{"compound": "Hf2ScNaO6", "space_group": "I-42m, tetragonal", "method": "DFT (PBE)", "calculated minimum direct band gap [eV]": 3.147}
{"compound": "ordered Hf0.25Zr0.25Ti0.5Si", "space_group": "Pmmm, orthorhombic", "method": "PET-OMAD-S (machine-learned potential)", "B_0 [GPa]": 125}
{"compound": "ordered GaTe0.5Se0.5", "space_group": "P3m1, trigonal", "system": "under biaxial strain of +1.6% in the (0001) plane", "method": "PBE+D3(BJ)", "strain energy per atom [meV per atom]": 3.659, "mean biaxial stress (tension positive) [GPa]": 1.395}
{"compound": "Mn6HfSi6", "space_group": "P6/mmm, hexagonal", "method": "DFT (PBE)", "mean atomic volume [Å3/atom]": 12.9}
{"compound": "ScInNb2O8", "space_group": "P2", "method": "DFT (PBEsol)", "electron band mass [m_e]": 1.81}
{"compound": "WC-type vanadium nitride", "system": "+1% [1-100] uniaxial strain", "method": "GFN1-xTB (tight binding)", "lowest ω_opt(Γ) (< 0 if imaginary) [cm⁻¹]": 376.0}
{"compound": "GeSi2O6", "space_group": "C222, orthorhombic", "system": "under biaxial strain of +2.25% in the (001) plane", "method": "PBE+D3(BJ)", "mean atomic volume [Å3/atom]": 14.9}
{"compound": "HfTaPtZn", "space_group": "P4mm", "method": "DFT (PBEsol)", "electronic density of states near the Fermi level (within about 0.2 eV) [states/eV per atom]": 0.890, "average electron speed at the Fermi level [10⁵ m/s]": 3.750}
{"compound": "Zn7S4Se3", "space_group": "R3m, rhombohedral", "method": "MACE-MPA-0 (machine-learned potential)", "lowest ω_opt(Γ) (< 0 if imaginary) [cm⁻¹]": 32.04}
{"compound": "ordered ZnS0.5Se0.5", "space_group": "P-4m2, tetragonal", "method": "DFT-LDA", "mean atomic volume [Å3/atom]": 20.2}
{"compound": "ordered Ba0.5Sr0.5TiO3", "space_group": "P4/mmm, tetragonal", "system": "+1.5% [001] uniaxial strain", "method": "DFT (PBE)", "calculated minimum direct band gap [eV]": 1.987, "observed": "Ba0.5Sr0.5TiO3 (alloy, Pm-3m): smallest direct gap 3.96 eV (film, optical transmittance)"}
{"compound": "ordered YTa0.5Nb0.5O4", "space_group": "C2, monoclinic", "system": "-1.2% [100] uniaxial strain", "method": "DFT (PBEsol)", "mean atomic volume [Å3/atom]": 12.0}
{"compound": "CuAsTe", "space_group": "Pnma, orthorhombic", "method": "DFT-LDA", "mean atomic volume [Å3/atom]": 23.6}
{"compound": "Ti2SeS", "space_group": "P-6m2", "method": "DFT (PBEsol)", "lowest ω_opt(Γ) (< 0 if imaginary) [cm⁻¹]": 208.0}
{"compound": "Ni9Al2Ge", "space_group": "P4/mmm", "system": "+2.25% biaxial strain in the (100) plane, other dimensions held", "method": "DFT (PBEsol)", "largest single-site spin moment (m_max) [Bohr magnetons]": 0.252, "strain energy per atom [meV per atom]": 14.70, "mean biaxial stress (tension positive) [GPa]": 9.011}
{"compound": "ScGe2SbTe5", "space_group": "P3m1, trigonal", "method": "DFT-LDA", "electron band mass [m_e]": 0.65}
{"compound": "ordered Sn0.5GeSi1.5N4", "space_group": "C2, monoclinic", "method": "DFT (PBEsol)", "mean atomic volume [Å3/atom]": 11.0}
{"compound": "ordered InSe0.75S0.25", "space_group": "P3m1, trigonal", "method": "rev-vdW-DF2", "remark": "doubtful: the gap is so narrow that the bands may be inverted", "hole effective mass (harmonic mean over directions) [m_e]": 0.095}
{"compound": "SnPt2S6", "space_group": "P-31m", "system": "+2% biaxial strain in the (0001) plane", "method": "PBE+D3(BJ)", "remark": "doubtful", "static dielectric constant": 16.0}
{"compound": "Pb3RhLa", "space_group": "I4mm, tetragonal", "method": "DFT (PBEsol)", "mass density [g/cc]": 10.66, "mean NN distance [Å]": 2.793, "cell length a [Å]": 4.914, "c-axis length [Å]": 11.14, "first-shell ⟨d⟩ at the Pb site [Å]": 2.875}
{"compound": "iron palladium (FePd)", "space_group": "Pm-3m, cubic", "method": "r2SCAN meta-GGA", "remark": "not the ground state; without LO-TO splitting", "top zone-centre optical mode [cm⁻¹]": 182}
{"compound": "Zn2SbI", "space_group": "P-6m2, hexagonal", "system": "constrained to the Zn2AsI lattice", "method": "DFT (PBE)", "calculated band gap [eV]": 0.00}
{"compound": "Co2Fe5", "space_group": "C2/m, monoclinic", "method": "DFT (PBEsol)", "formation enthalpy [eV atom⁻¹]": 0.00}
{"compound": "Pd3Pt3Fe2", "space_group": "P4mm, tetragonal", "system": "under biaxial strain of +0.8% in the (001) plane", "method": "DFT (PBEsol)", "net magnetic moment μ [μB/atom]": 1.05}
{"compound": "SnZrSr2O6", "space_group": "P4/mbm, tetragonal", "method": "DFT (PBE)", "remark": "doubtful", "average of the 6 shortest interatomic distances from the Zr site [Å]": 2.099}
{"compound": "alpha-titanium", "system": "uniaxially strained by +4.5% along [11-20], zero transverse strain", "method": "DFT (PBE)", "electronic density of states near the Fermi level (within about 0.2 eV) [states/eV per atom]": 1.143, "average electron speed at the Fermi level [10⁵ m/s]": 2.662}
{"compound": "NbHfCSn", "space_group": "R3m, rhombohedral", "system": "external pressure of 1 GPa", "method": "DFT (PBE)", "electronic density of states near the Fermi level (within about 0.2 eV) [states/eV per atom]": 0.519, "average electron speed at the Fermi level [10⁵ m/s]": 2.807}
{"compound": "HfZrVN3", "space_group": "P3m1", "method": "r²SCAN+rVV10", "remark": "doubtful", "electronic density of states near the Fermi level (within about 0.4 eV) [states/eV per atom]": 0.547}
{"compound": "rock-salt InN", "space_group": "Fm-3m", "method": "DFT-LDA", "mean atomic volume [Å3/atom]": 12.3, "observed": "InN (P63mc): volume 15.39 Å³/atom (diffraction)"}
{"compound": "Hf3ZrO8", "space_group": "C222", "method": "AM05", "calculated band gap [eV]": 4.22}
{"compound": "ordered Ba0.5Ca0.5TiO3", "space_group": "P4/mmm, tetragonal", "system": "under biaxial strain of +1.5% in the (001) plane", "method": "DFT (PBEsol)", "calculated band gap [eV]": 1.71}
{"compound": "Sn2GeSiO8", "space_group": "Cmm2", "system": "+1.5% biaxial strain in the (010) plane", "method": "MACE-MPA-0 (machine-learned potential)", "mean atomic volume [Å3/atom]": 10.9}